First-principles data

We ran PBEsol on HSE06 bands + spin-orbit coupling on LiScPtSn intermetallic (F-43m) (biaxial ε_∥ = +1%, (001) plane) and found that its direction-averaged μ_e at 300 K is 23.68 cm²/Vs, its 300 K electron mobility averaged within the strain plane is 27.76 cm²/Vs, its cross-plane electron mobility (normal to the strained plane, 300 K) is 15.51 cm²/Vs, its hole mobility μ_h at 300 K (averaged over directions) is 160.1 cm²/Vs, its in-plane averaged hole mobility μ_h (strained plane, T = 300 K) is 157.9 cm²/Vs and its 300 K hole mobility in the direction normal to the strained plane is 164.5 cm²/Vs.
When the cesium indium sulfide CsInS2 (I-4m2) is calculated with PBEsol on HSE06 bands + spin-orbit coupling, the direction-averaged μ_e at 300 K is 108.2 cm²/Vs, the electron mobility in the ab plane at 300 K is 112.9 cm²/Vs and the c-axis electron mobility μ_n (300 K) is 98.90 cm²/Vs.
When AlBP2 (P-4m2) (at 4 gigapascals) is calculated with PBEsol on HSE06 bands + spin-orbit coupling, the direction-averaged μ_e at 300 K is 298.9 cm²/Vs, the electron mobility in the ab plane at 300 K is 262.1 cm²/Vs, the c-axis electron mobility μ_n (300 K) is 372.4 cm²/Vs, the hole mobility μ_h at 300 K (averaged over directions) is 501.9 cm²/Vs and the basal-plane μ_p at 300 K is 507.5 cm²/Vs.
We ran PBEsol on HSE06 bands + spin-orbit coupling on the scandium indium aluminum nitride Sc2InAlN4 (Cmmm) and found that its direction-averaged μ_e at 300 K is 302.1 cm²/Vs.
We ran PBEsol on HSE06 bands + spin-orbit coupling on SnGe2Si5 (P-42m) (under uniaxial strain of +2% in the [001] direction) (remark: doubtful) and found that its direction-averaged μ_e at 300 K is 3833 cm²/Vs, its electron mobility along the stress direction at 300 K is 3124 cm²/Vs and its mean transverse electron mobility (⊥ to the loading axis, 300 K) is 4188 cm²/Vs.
We ran PBEsol on HSE06 bands + spin-orbit coupling on the indium gallium nitride InGa3N4 (P-4m2) (under uniaxial strain of +0.75% in the [100] direction) and found that its direction-averaged μ_e at 300 K is 1888 cm²/Vs, its electron mobility along the stress direction at 300 K is 1891 cm²/Vs, its mean transverse electron mobility (⊥ to the loading axis, 300 K) is 1886 cm²/Vs, its hole mobility μ_h at 300 K (averaged over directions) is 75.59 cm²/Vs, its μ_h along the stress axis at 300 K is 35.29 cm²/Vs and its average μ_h normal to the stress axis at 300 K is 95.74 cm²/Vs.
We ran PBEsol on HSE06 bands + spin-orbit coupling on the barium strontium gold antimonide BaSrAuSb (F-43m) and found that its direction-averaged μ_e at 300 K is 355.7 cm²/Vs and its hole mobility μ_h at 300 K (averaged over directions) is 161.3 cm²/Vs.
When the aluminum selenide Al2Se3 (Imm2) is calculated with PBEsol on HSE06 bands + spin-orbit coupling, the direction-averaged μ_e at 300 K is 157.2 cm²/Vs and the hole mobility μ_h at 300 K (averaged over directions) is 19.20 cm²/Vs.
We ran PBEsol on HSE06 bands + spin-orbit coupling on wurtzite BeO (P63mc) (+2% uniaxial strain along [11-20]) and found that its direction-averaged μ_e at 300 K is 457.6 cm²/Vs, its electron mobility along the stress direction at 300 K is 467.1 cm²/Vs and its mean transverse electron mobility (⊥ to the loading axis, 300 K) is 452.8 cm²/Vs.
We ran PBEsol on HSE06 bands + spin-orbit coupling on BaSrAuAs (F-43m) and found that its direction-averaged μ_e at 300 K is 425.5 cm²/Vs and its hole mobility μ_h at 300 K (averaged over directions) is 147.2 cm²/Vs.
We ran PBEsol on HSE06 bands + spin-orbit coupling on the scandium indium aluminum nitride ScInAl2N4 (R-3m) (biaxial ε_∥ = -1.2%, (0001) plane) and found that its direction-averaged μ_e at 300 K is 234.7 cm²/Vs, its 300 K electron mobility averaged within the strain plane is 255.8 cm²/Vs, its cross-plane electron mobility (normal to the strained plane, 300 K) is 192.5 cm²/Vs and its in-plane averaged hole mobility μ_h (strained plane, T = 300 K) is 48.80 cm²/Vs.
When the magnesium zinc oxide Mg3ZnO4 (R-3m) (under uniaxial strain of -0.5% in the [0001] direction) is calculated with PBEsol on HSE06 bands + spin-orbit coupling, the direction-averaged μ_e at 300 K is 191.8 cm²/Vs, the electron mobility along the stress direction at 300 K is 196.3 cm²/Vs and the mean transverse electron mobility (⊥ to the loading axis, 300 K) is 189.6 cm²/Vs.
We ran PBEsol on HSE06 bands + spin-orbit coupling on SrBeAsH (P3m1) and found that its direction-averaged μ_e at 300 K is 63.69 cm²/Vs, its electron mobility in the ab plane at 300 K is 77.07 cm²/Vs, its c-axis electron mobility μ_n (300 K) is 36.94 cm²/Vs, its hole mobility μ_h at 300 K (averaged over directions) is 97.27 cm²/Vs, its basal-plane μ_p at 300 K is 112.9 cm²/Vs and its mobility of holes in the c direction at 300 K is 66.01 cm²/Vs.
When Sc2GaAlN4 (P2/m) (+1% uniaxial strain along [100]) is calculated with PBEsol on HSE06 bands + spin-orbit coupling, the direction-averaged μ_e at 300 K is 303.3 cm²/Vs, the electron mobility along the stress direction at 300 K is 314.7 cm²/Vs, the mean transverse electron mobility (⊥ to the loading axis, 300 K) is 297.7 cm²/Vs, the hole mobility μ_h at 300 K (averaged over directions) is 157.5 cm²/Vs, the μ_h along the stress axis at 300 K is 319.2 cm²/Vs and the average μ_h normal to the stress axis at 300 K is 76.67 cm²/Vs.
When BeZnS2 (P3m1) (-3% uniaxial strain along [1-100]) is calculated with PBEsol on HSE06 bands + spin-orbit coupling, the direction-averaged μ_e at 300 K is 103.2 cm²/Vs, the electron mobility along the stress direction at 300 K is 60.46 cm²/Vs, the mean transverse electron mobility (⊥ to the loading axis, 300 K) is 124.6 cm²/Vs, the hole mobility μ_h at 300 K (averaged over directions) is 72.30 cm²/Vs, the μ_h along the stress axis at 300 K is 132.8 cm²/Vs and the average μ_h normal to the stress axis at 300 K is 42.07 cm²/Vs.
We ran PBEsol on HSE06 bands + spin-orbit coupling on LiTiPdGa (F-43m) and found that its direction-averaged μ_e at 300 K is 31.45 cm²/Vs and its hole mobility μ_h at 300 K (averaged over directions) is 62.98 cm²/Vs.
When cassiterite (SnO2) (under +4.5% shear between [100] and [001]) is calculated with PBEsol on HSE06 bands + spin-orbit coupling, the direction-averaged μ_e at 300 K is 369.5 cm²/Vs. As measured, SnO2 (rutile, P42/mnm) has an electron mobility of 240 cm²/(V s) (highest reported, undoped).
When LiTiPtAl intermetallic (F-43m) is calculated with PBEsol on HSE06 bands + spin-orbit coupling, the direction-averaged μ_e at 300 K is 61.30 cm²/Vs and the hole mobility μ_h at 300 K (averaged over directions) is 20.52 cm²/Vs.
We ran PBEsol on HSE06 bands + spin-orbit coupling on SiC (P42/mnm) (biaxial ε_∥ = -0.8%, (001) plane) and found that its direction-averaged μ_e at 300 K is 1672 cm²/Vs and its 300 K electron mobility averaged within the strain plane is 1869 cm²/Vs. In the lab, SiC (4H, P63mc) shows an electron mobility of 1000 cm²/(V s) (298 K, undoped).
We ran PBEsol on HSE06 bands + spin-orbit coupling on LiHfPtGa intermetallic (F-43m) and found that its direction-averaged μ_e at 300 K is 21.38 cm²/Vs and its hole mobility μ_h at 300 K (averaged over directions) is 70.17 cm²/Vs.
We ran PBEsol on HSE06 bands + spin-orbit coupling on the beryllium zinc selenide Be3ZnSe4 (P-43m) and found that its direction-averaged μ_e at 300 K is 191.9 cm²/Vs and its hole mobility μ_h at 300 K (averaged over directions) is 113.5 cm²/Vs.
We ran PBEsol on HSE06 bands + spin-orbit coupling on RbKPdH2 (I4mm) and found that its direction-averaged μ_e at 300 K is 47.41 cm²/Vs, its electron mobility in the ab plane at 300 K is 59.73 cm²/Vs and its c-axis electron mobility μ_n (300 K) is 22.77 cm²/Vs.
When wurtzite BP (under uniaxial strain of -1.6% in the [11-20] direction) is calculated with PBEsol on HSE06 bands + spin-orbit coupling (remark: doubtful), the direction-averaged μ_e at 300 K is 3643 cm²/Vs, the electron mobility along the stress direction at 300 K is 2918 cm²/Vs, the mean transverse electron mobility (⊥ to the loading axis, 300 K) is 4006 cm²/Vs, the hole mobility μ_h at 300 K (averaged over directions) is 3376 cm²/Vs and the average μ_h normal to the stress axis at 300 K is 2198 cm²/Vs. Experimentally, BP (F-43m) has a hole mobility of 500 cm²/(V s) (1e+18 carriers per cm³, 295 K). Experimentally, unstrained BP (F-43m) has an electron mobility of 120 cm²/(V s) (300 K, drift mobility, purest material).
When ZrGeO4 (Cmmm) is calculated with PBEsol on HSE06 bands + spin-orbit coupling, the direction-averaged μ_e at 300 K is 196.6 cm²/Vs, the electron mobility along the stress direction at 300 K is 199.0 cm²/Vs and the mean transverse electron mobility (⊥ to the loading axis, 300 K) is 195.4 cm²/Vs.